Mg5ZnS3Se3 in R3
functional: DFT-PBEsol
volume: 23.7 Å³/atom

TiNiSb in No. 129
functional: DFT (LDA)
volume: 15.8 Å³/atom
experiment: TiNiSb (F-43m): volume 16.92 Å³/atom (diffraction)

Ni₅Ge in No. 12
functional: MACE-MPA-0 (machine-learned potential)
volume: 11.2 Å³/atom

Ba2HgO2Br2 in C2/m
functional: HISS+SOC
volume: 26.3 Å³/atom